We ran r2SCAN on Nb$_2$Mo (space group I4/mmm) (non-spin-polarized) and found that its average volume per atom is 17 A^3/atom. In the lab, BaTeO3 (P21/m) shows a volume of 18.76 Å³/atom (diffraction). We ran r2SCAN on BaTeO$_3$ (space group P2$_1$/m) and found that its average volume per atom is 19 A^3/atom. When Mg$_2$OSe (space group I$\bar{4}$2d) is calculated with r2SCAN, the average volume per atom is 18 A^3/atom. When Nb$_3$S$_2$ (space group I4/mmm) is calculated with rev-vdW-DF2, the average volume per atom is 17 A^3/atom. We ran r2SCAN on Ta5Nb2W5 (space group C2/m) and found that its average volume per atom is 17 A^3/atom. We ran r2SCAN on IrSi$_{64}$ (space group R$\bar{3}$m) and found that its average volume per atom is 20 A^3/atom. We ran PBEsol on La5AsS4 (space group I4/mmm) and found that its average volume per atom is 25 A^3/atom. When LaRuSbO6 (space group P312) is calculated with r2SCAN, the average volume per atom is 14 A^3/atom. As measured, YBO3 (Cmcm) has a volume of 10.89 Å³/atom (diffraction). When YBO$_3$ (space group Pnma) is calculated with r2SCAN, the average volume per atom is 12 A^3/atom. When BaCa$_{17}$Ga$_{18}$Se$_{18}$S$_{27}$ (space group P3m1) is calculated with vdW-DF-cx, the average volume per atom is 24 A^3/atom. We ran r2SCAN on Ni2Pt7 (space group P-31m) and found that its average volume per atom is 15 A^3/atom. We ran r2SCAN on CdGeAsP (space group I2$_1$2$_1$2$_1$) and found that its average volume per atom is 24 A^3/atom. When NbGaGe (space group Cmcm) is calculated with r2SCAN, the average volume per atom is 16 A^3/atom. We ran r2SCAN on Co$_{15}$B$_{16}$Sb (space group Cm) and found that its average volume per atom is 8 A^3/atom. When NiGaSn (space group F$\bar{4}$3m) is calculated with r2SCAN, the average volume per atom is 17 A^3/atom. We ran r2SCAN on Sc$_3$AsN (space group Cmcm) and found that its average volume per atom is 16 A^3/atom.